{"compound": "Rb2CoS2", "space_group": "Ibam", "system": "for T = 300 K", "method": "r2SCAN+rVV10", "lattice thermal conductivity (a) [W/(m K)]": 1.3, "lattice thermal conductivity (b) [W/(m K)]": 0.84, "lattice thermal conductivity (c) [W/(m K)]": 2.3}
{"compound": "GaCrO3", "space_group": "C2/c", "method": "r2SCAN+U", "vibrational free energy (50 K) [meV/atom]": 77, "vibrational free energy (100 K) [meV/atom]": 76, "vibrational free energy (200 K) [meV/atom]": 70, "vibrational free energy (298 K) [meV/atom]": 57, "vibrational free energy (600 K) [meV/atom]": -15, "vibrational free energy (1000 K) [meV/atom]": -165}
{"compound": "Mg2Si2As3P", "space_group": "C2", "method": "r2SCAN", "band edge's slope at 300 K (valence edge at a fixed lattice) [meV/K]": 0.18, "band edge's zero point shift (valence edge at a fixed lattice) [meV]": 37, "band edge's shift at 300 K (valence edge at a fixed lattice) [meV]": 74}
{"compound": "pyrite-type SiP2", "space_group": "Pa-3", "system": "electrons", "method": "r2SCAN + spin-orbit coupling", "remark": "The undoped crystal's own electrons and holes change the coefficient by 10 μV/K or more up to 10²¹ per cm³ at 300 K, up to 10²¹ at 600 K and up to 10²¹ at 900 K, and the second set's often at heavier doping and lower temperature too. Those values, of which some even have their sign reversed, hang on the overlap, and on giving electrons and holes the same relaxation time. r2SCAN can close a real gap. HSE06 gives these bands no gap", "Seebeck coefficient at 300 K (doping 1e+18 per cm³) [μV/K]": 8, "Seebeck coefficient at 300 K (doping 1e+19 per cm³) [μV/K]": 8, "Seebeck coefficient at 300 K (doping 1e+20 per cm³) [μV/K]": 8, "Seebeck coefficient at 300 K (doping 1e+21 per cm³) [μV/K]": 1}
{"compound": "BaZnOS (barium zinc oxysulfide)", "space_group": "Cmcm", "system": "for T = 600 K", "method": "r2SCAN", "frequency below which heat is carried in 100 nm grains (50%) [cm-1]": 57, "frequency below which heat is carried in 100 nm grains (90%) [cm-1]": 222}
{"compound": "SrLaSbTe", "space_group": "R3m", "method": "r2SCAN and r2SCAN+rVV10", "remark": "signs depend on the cell's orientation", "electrons' part of the Pockels coefficient (r33) [pm/V]": -0.76, "electrons' part of the Pockels coefficient (r13) [pm/V]": 0.35, "electrons' part of the Pockels coefficient (r51) [pm/V]": 0.41, "electrons' part of the Pockels coefficient (r22) [pm/V]": -1.04}
{"compound": "Ba4CaF10", "space_group": "I4/m", "method": "r2SCAN", "rms displacement along one axis at 0 K (Ba) [Å]": 0.037, "rms displacement along one axis at 0 K (Ca) [Å]": 0.051, "rms displacement along one axis at 0 K (F) [Å]": 0.067}
{"compound": "Rb2NaRhCl6", "space_group": "P-3m1", "system": "for T = 300 K", "method": "r2SCAN+rVV10", "lattice thermal conductivity within one 100 nm grain (a) [W/(m K)]": 0.59, "lattice thermal conductivity within one 100 nm grain (b) [W/(m K)]": 0.59, "lattice thermal conductivity within one 100 nm grain (c) [W/(m K)]": 0.91}
{"compound": "SbAsSe3", "space_group": "P21/m", "system": "electrons", "method": "HSE06 + spin-orbit coupling", "highest power factor over relaxation time (300 K) [×10¹⁰ W/(m K² s)]": 11, "highest power factor over relaxation time (600 K) [×10¹⁰ W/(m K² s)]": 31, "highest power factor over relaxation time (900 K) [×10¹⁰ W/(m K² s)]": 49}
{"compound": "TiIrZnAl", "space_group": "F-43m", "method": "r2SCAN", "strongest infrared line [cm-1]": 123, "strongest infrared line's intensity [km/mol]": 1324, "total infrared intensity [km/mol]": 1697, "highest polar longitudinal frequency [cm-1]": 303}
{"compound": "Pr4O4(PO4)Cl", "space_group": "Pmn2_1", "observed": "volume = 15.92 Å³/atom (293 K, diffraction)", "method": "r2SCAN", "volume [Å³ per atom]": 16.1}
{"compound": "ZnTe", "space_group": "P6422", "system": "at 300 K", "observed": "ZnTe (F-43m): thermal conductivity = 18 W/(m K) (300 K); ZnTe (cubic, F-43m): thermal conductivity = 0.18 W/(cm K) (300 K)", "method": "r2SCAN+rVV10", "lattice thermal conductivity (a) [W/(m K)]": 4.1, "lattice thermal conductivity (b) [W/(m K)]": 4.1, "lattice thermal conductivity (c) [W/(m K)]": 4.7}